trigonal InAl2Sb3 in P3m1, no. 156 | PBE | ρ_calc: 4.588 g/cm^3 | mean nearest-neighbour distance: 2.721 Å | lattice parameter a: 4.497 Å | c: 11.03 Å | average nearest-neighbor distance at the 4-coordinate Al site: 2.724 Å
Al8PAs6Sb in Pmm2 | PBEsol | ρ_calc: 3.640 g/cm^3 | mean nearest-neighbour distance: 2.449 Å | lattice parameter a: 8.089 Å | length of lattice vector b: 8.093 Å | c: 5.701 Å | average nearest-neighbor distance at the 4-coordinate Al site: 2.476 Å
rhombohedral Hf2CSi in R-3m, no. 166 | PBE | ρ_calc: 10.55 g/cm^3 | mean nearest-neighbour distance: 2.414 Å | lattice parameter a: 3.294 Å | c: 19.95 Å | average nearest-neighbor distance at the 3-coordinate Hf site: 2.284 Å
orthorhombic Ga4N3P in Pmm2, no. 25 | PBE+D3(BJ) | ρ_calc: 4.833 g/cm^3 | mean nearest-neighbour distance: 1.918 Å | lattice parameter a: 3.402 Å | length of lattice vector b: 5.999 Å | c: 5.925 Å | mean radius of the first coordination shell around the gallium site: 1.922 Å
orthorhombic Mg6SeTe5 in Cmmm, no. 65 | r2SCAN | ρ_calc: 4.708 g/cm^3 | mean nearest-neighbour distance: 2.869 Å | lattice parameter a: 5.872 Å | length of lattice vector b: 17.65 Å | c: 5.873 Å | average nearest-neighbor distance at the 6-coordinate Mg site: 2.940 Å
full-Heusler TiAlRu2 | PBEsol | ρ_calc: 8.416 g/cm^3 | mean nearest-neighbour distance: 2.609 Å | lattice parameter a: 6.024 Å | average nearest-neighbor distance at the 8-coordinate Al site: 2.609 Å
L12 PdAu3 in Pm-3m | PBEsol | ρ_calc: 17.75 g/cm^3 | mean nearest-neighbour distance: 2.846 Å | lattice parameter a: 4.026 Å | average nearest-neighbor distance at the 12-coordinate Pd site: 2.846 Å
orthorhombic ordered Zr0.25Hf0.75Si2 in C222, no. 21 | PBEsol | ρ_calc: 7.427 g/cm^3 | mean nearest-neighbour distance: 2.626 Å | lattice parameter a: 5.022 Å | length of lattice vector b: 8.868 Å | c: 8.548 Å | mean radius of the first coordination shell around the hafnium site: 2.905 Å
monoclinic SnTiWTe6 in Cm, no. 8 | PBE | ρ_calc: 6.993 g/cm^3 | mean nearest-neighbour distance: 2.790 Å | lattice parameter a: 15.56 Å | length of lattice vector b: 3.738 Å | c: 9.525 Å | lattice parameter β (conventional cell): 107.0 degrees
rhombohedral PbY2ZrO6 in R32, no. 155 | PBEsol | ρ_calc: 6.466 g/cm^3 | mean nearest-neighbour distance: 2.112 Å | lattice parameter a: 5.918 Å | c: 14.54 Å | average nearest-neighbor distance at the 6-coordinate Y site: 2.244 Å
HPTe3 in R-3 | PBEsol | ρ_calc: 6.403 g/cm^3 | mean nearest-neighbour distance: 2.352 Å | lattice parameter a: 6.972 Å | c: 15.33 Å | average nearest-neighbor distance at the 6-coordinate P site: 2.816 Å
spinel CdIn2O4 in Fd-3m, +1.5% uniaxial strain along [110] | PBE | ρ_calc: 6.606 g/cm^3 | mean nearest-neighbour distance: 2.214 Å | d_min(Cd–first shell): 2.235 Å | d_max from Cd to its first coordination shell: 2.243 Å | avg. transverse strain εT: -0.505 %; vs experiment: unstrained CdIn2O4 (spinel, Fd-3m): density 6.92 g/cm³ (powder)
hexagonal Fe6PtNi in P-6m2, no. 187 | PBEsol | ρ_calc: 11.32 g/cm^3 | mean nearest-neighbour distance: 2.411 Å | lattice parameter a: 5.008 Å | c: 3.977 Å | average nearest-neighbor distance at the 12-coordinate Fe site: 2.476 Å
AlGaSb2 in P-4m2 | PBE | ρ_calc: 4.688 g/cm^3 | mean nearest-neighbour distance: 2.695 Å | lattice parameter a: 4.404 Å | c: 6.215 Å | average nearest-neighbor distance at the 4-coordinate Sb site: 2.695 Å
tetragonal Ti2MnIr in P4/mmm, no. 123 | PBEsol | ρ_calc: 10.51 g/cm^3 | mean nearest-neighbour distance: 2.574 Å | lattice parameter a: 2.994 Å | c: 6.047 Å | average nearest-neighbor distance at the 8-coordinate Ir site: 2.660 Å
chalcopyrite magnesium silicon arsenide | r2SCAN | ρ_calc: 3.592 g/cm^3 | mean nearest-neighbour distance: 2.424 Å | lattice parameter a: 5.912 Å | c: 10.70 Å | average nearest-neighbor distance at the 4-coordinate Si site: 2.360 Å; vs experiment: a = 5.908, c = 10.6 Å
cubic Zr3SiC4 in P-43m, no. 215 | PBEsol | ρ_calc: 4.990 g/cm^3 | mean nearest-neighbour distance: 2.033 Å | lattice parameter a: 4.883 Å | average nearest-neighbor distance at the 4-coordinate Zr site: 2.175 Å
trigonal Mo2Cr2CN3 in P-3m1, no. 164 | PBEsol | ρ_calc: 8.065 g/cm^3 | mean nearest-neighbour distance: 2.071 Å | lattice parameter a: 2.793 Å | c: 21.32 Å
trigonal Au2In2Bi in P3m1, no. 156 | PBE | ρ_calc: 10.76 g/cm^3 | mean nearest-neighbour distance: 2.885 Å | lattice parameter a: 4.676 Å | c: 13.57 Å | mean radius of the first coordination shell around the gold site: 3.124 Å
CuPt7 in Fm-3m | PBEsol | ρ_calc: 20.34 g/cm^3 | mean nearest-neighbour distance: 2.742 Å | lattice parameter a: 7.757 Å | average nearest-neighbor distance at the 12-coordinate Cu site: 2.742 Å; vs experiment: density 19.958 g/cm³ (kitagohaite, Ca7Ge type, calculated from X-ray cell), a = 7.789 Å (kitagohaite, Ca7Ge type, powder XRD)
cubic titania in Fd-3m, no. 227 | PBE | ρ_calc: 1.788 g/cm^3 | mean nearest-neighbour distance: 1.819 Å | lattice parameter a: 8.404 Å | average nearest-neighbor distance at the 4-coordinate Ti site: 1.819 Å; vs experiment: TiO2 (tetragonal): density 4.26 g/cm³ (colourless tetragonal form)
tetragonal Mg2CdCuO4 in P4mm, no. 99 | rev-vdW-DF2 | ρ_calc: 5.363 g/cm^3 | mean nearest-neighbour distance: 2.051 Å | lattice parameter a: 3.855 Å | c: 6.014 Å | average nearest-neighbor distance at the 4-coordinate Cu site: 1.929 Å
tetragonal LaYNi2O6 in P4/mmm, no. 123 | PBE | ρ_calc: 6.740 g/cm^3 | mean nearest-neighbour distance: 2.041 Å | lattice parameter a: 3.788 Å | c: 7.573 Å | average nearest-neighbor distance at the 6-coordinate Ni site: 1.895 Å
monoclinic Li6BiAsO8 in P2, no. 3 | PBEsol | ρ_calc: 5.042 g/cm^3 | mean nearest-neighbour distance: 1.961 Å | lattice parameter a: 5.088 Å | length of lattice vector b: 6.076 Å | c: 5.107 Å | lattice parameter β (conventional cell): 108.9 degrees
orthorhombic CoPtSi2 in Pmm2, no. 25 | PBE | ρ_calc: 9.838 g/cm^3 | mean nearest-neighbour distance: 2.355 Å | lattice parameter a: 3.215 Å | length of lattice vector b: 3.241 Å | c: 5.024 Å | average nearest-neighbor distance at the 6-coordinate Pt site: 2.492 Å
monoclinic ordered Ga0.5In0.5P in C2/m, no. 12 | PBE | ρ_calc: 5.341 g/cm^3 | mean nearest-neighbour distance: 2.631 Å | lattice parameter a: 6.530 Å | length of lattice vector b: 3.791 Å | c: 6.569 Å | lattice parameter β (conventional cell): 109.5 degrees
cubic Cr2AgTe4 in Fd-3m, no. 227, -0.5% (001) biaxial strain | PBEsol | ρ_calc: 6.713 g/cm^3 | mean nearest-neighbour distance: 2.680 Å | d_min(Te–first shell): 2.678 Å | d_max from Te to its first coordination shell: 2.688 Å | strain perpendicular to the (001) plane: 0.656 %
orthorhombic ordered HfGe0.5Si0.5O4 in Pmmm, no. 47 | PBE | ρ_calc: 7.498 g/cm^3 | mean nearest-neighbour distance: 1.910 Å | lattice parameter a: 3.024 Å | length of lattice vector b: 6.464 Å | c: 6.635 Å | average nearest-neighbor distance at the 6-coordinate Hf site: 2.071 Å
Ta3V7C6 in P-62m | PBEsol | ρ_calc: 9.837 g/cm^3 | mean nearest-neighbour distance: 2.194 Å | lattice parameter a: 6.440 Å | c: 4.566 Å | average nearest-neighbor distance at the 11-coordinate C site: 2.383 Å
orthorhombic ordered Zr0.5Hf0.5Ge in Pmmn, no. 59 | PBE | ρ_calc: 8.983 g/cm^3 | mean nearest-neighbour distance: 2.756 Å | lattice parameter a: 3.970 Å | length of lattice vector b: 7.630 Å | c: 5.066 Å | average nearest-neighbor distance at the 10-coordinate Hf site: 2.993 Å
tetragonal LiCuCl2 in P4/mmm, no. 123 | PBE | ρ_calc: 3.444 g/cm^3 | mean nearest-neighbour distance: 2.570 Å | lattice parameter a: 3.642 Å | c: 5.140 Å | average nearest-neighbor distance at the 6-coordinate Cl site: 2.573 Å
WMo2N3 in P63/mmc | r2SCAN | ρ_calc: 11.51 g/cm^3 | mean nearest-neighbour distance: 2.171 Å | lattice parameter a: 2.849 Å | c: 17.16 Å